DFT results

rhombohedral GeS (No. 160) (+1% uniaxial deformation along [0001]) was studied in MACE-MPA-0 (machine-learned potential), where its atomic volume equals 21.1 Å³/atom. When unstrained GeS (Pnma) is measured, the volume is 20.48 Å³/atom (diffraction).
cubic Te (No. 221) was studied in DFT (PBEsol), where its density of states within about 0.2 eV of the Fermi energy equals 0.563 states/eV per atom and its average Fermi velocity equals 15.68 10⁵ m/s.
Within EAM (force field), orthorhombic CoPtNi (No. 44) (-0.75% uniaxial deformation along [100]) is found to have an atomic volume of 12.0 Å³/atom.
orthorhombic Ge4SSe2Te (No. 25) was studied in WC, where its heat of formation equals -0.23 eV/atom.